Simulation summary

Formula & Symmetry & lab value & Theory & Volume [Å³/atom] \\
\hline
MoRu$_{3}$ & P$\bar{6}$m2, no. 187 & - & LDA & 13.6 \\
Cd$_{4}$MnTe$_{5}$ & I$\bar{4}$, no. 82 & - & r2SCAN+rVV10 & 33.9 \\
Ni$_{2}$Os & Immm, no. 71 & - & r2SCAN & 11.7 \\
La$_{4}$Rh$_{3}$ & I$\bar{4}$3d, no. 220 & volume = 25.70 Å³/atom (diffraction) & r2SCAN+rVV10 & 25.4 \\
Ge(SeO$_{3}$)$_{2}$ & P2$_{1}$/c, no. 14 & - & r2SCAN+D4 & 13.8 \\
GaAlSbAs & R3m, no. 160 & - & HSE06+D3 & 25.0 \\
Sc3Te2Se2 & C2/m & - & r2SCAN+rVV10 & 25.0 \\
LiMgAlSe3 & Cm & - & r2SCAN & 24.1 \\
orthorhombic Ag$_{3}$Sn & - & volume = 18.49 Å³/atom (diffraction) & r2SCAN+rVV10 & 18.4 \\
Sr$_{7}$GaRu$_{8}$F$_{48}$ & P1, no. 1 & - & r2SCAN & 13.5 \\
NaTl$_{3}$Se$_{4}$ & P2/c, no. 13 & - & r2SCAN+rVV10 & 25.7 \\
Au2InGa2 & P63/mmc & - & r2SCAN & 20.2 \\
Ta$_{2}$V$_{3}$C$_{4}$ & C2/m, no. 12 & - & r2SCAN & 10.8 \\
AgPS & Pnma, no. 62 & - & r2SCAN & 20.8 \\
Zr$_{2}$Fe$_{3}$Ir & R$\bar{3}$m, no. 166 & - & r2SCAN & 15.5 \\
Fe64InSi63 & Pm-3m & - & r2SCAN & 10.2 \\